Calculated properties

PET-OMat-S (machine-learned potential) run on niggliite (SnPt) finished: bulk modulus = 121 GPa
PET-OMAD-S (machine-learned potential) run on Hf4WC5 (R3m, no. 160) finished: bulk modulus = 171 GPa
GGA-PBEsol run on MnFeCo4Ga2 (P4/mmm) finished: bulk modulus = 219 GPa
PET-OMat-S (machine-learned potential) run on GeSi8C (R3m) finished: bulk modulus = 90 GPa
MACE-MPA-0 (machine-learned potential) run on K2NiF4-type C2S finished: bulk modulus = 157 GPa [experiment: Ca2SiO4 (P21/c): bulk modulus = 103 GPa (powder)]
PET-OMat-S (machine-learned potential) run on AlCo3WZr2Ge2 (Pm, no. 6) finished: bulk modulus = 163 GPa
r²SCAN run on InPd5La4 (P4/mmm, no. 123) finished: bulk modulus = 78 GPa
PET-OMAD-S (machine-learned potential) run on MoMg3N3 (Cmcm, no. 63) finished: bulk modulus = 123 GPa
MACE-MPA-0 (machine-learned potential) run on Pd2Cu3In2 (C2/m), on the lattice of Pd2Au3In2 finished: bulk modulus = 33 GPa
MACE-MPA-0 (machine-learned potential) run on SnSr2Te3 (P-3m1, no. 164) finished: bulk modulus = 36 GPa
AM05 run on MoSrS3 (Pm-3m, no. 221) finished: bulk modulus = 97 GPa
GGA-PBEsol run on MoHf11 (Immm, no. 71) finished: bulk modulus = 113 GPa
SevenNet-0 (machine-learned potential) run on Ti10FeCo (I4/mmm) finished: bulk modulus = 129 GPa
GGA-PBEsol run on Ga2Cu2La (P4/nmm, no. 129), on the lattice of SrCu2Ga2 finished: bulk modulus = 85 GPa
HSE run on strontium trisulfide (P-421m, no. 113) finished: bulk modulus = 40 GPa
SevenNet-l3i5 (machine-learned potential) run on Mg3Si2GeP6 (C2, no. 5) finished: bulk modulus = 67 GPa
PET-OMat-S (machine-learned potential) run on Mo2TaSi3C6 (P3m1, no. 156) finished: bulk modulus = 198 GPa
SevenNet-l3i5+D3(BJ) (machine-learned potential) run on HfGeO4 (I-4m2) finished: bulk modulus = 174 GPa [experiment: HfGeO4 (I41/a): bulk modulus = 242 GPa (high-pressure angle-dispersive powder X-ray diffraction)]
PET-MAD-S 1.6 (machine-learned potential) run on Na2SnF6 (P-31m) finished: bulk modulus = 49 GPa
SevenNet-0 (machine-learned potential) run on HfMgSi2O7 (C2, no. 5) finished: bulk modulus = 141 GPa
SevenNet-0 (machine-learned potential) run on Sn2Sc6N (P-3m1, no. 164) finished: bulk modulus = 81 GPa
HSE run on Ba2SbBr (R-3m), on the lattice of Ba2BiBr finished: bulk modulus = 19 GPa
PET-OMat-S (machine-learned potential) run on CuAsTe (Pbcn, no. 60) finished: bulk modulus = 54 GPa
PET-OMat-S (machine-learned potential) run on Ru3MnHf2 (R-3m, no. 166) finished: bulk modulus = 193 GPa
MACE-MPA-0 (machine-learned potential) run on LiRu2Mn (Fm-3m, no. 225) (remark: not the ground state) finished: bulk modulus = 159 GPa
GGA-PBEsol run on PbGaLaCa (Amm2, no. 38) finished: bulk modulus = 49 GPa
EAM (force field) run on FeCo2Ni (I4/mmm) finished: bulk modulus = 162 GPa
PET-OMat-S (machine-learned potential) run on Al2Ir2Fe2MnTi (I-4, no. 82) finished: bulk modulus = 178 GPa
MACE-MPA-0 (machine-learned potential) run on VTa2HfC3 (R3m, no. 160) finished: bulk modulus = 255 GPa
rVV10 run on C8H7BrSe2 (P-1, no. 2) finished: bulk modulus = 13 GPa
r²SCAN run on Cu2Nb (I4/mmm, no. 139), on the lattice of MoCu2 finished: bulk modulus = 220 GPa
MACE-MPA-0 (machine-learned potential) run on GaAu2Mn (Fm-3m, no. 225) finished: bulk modulus = 118 GPa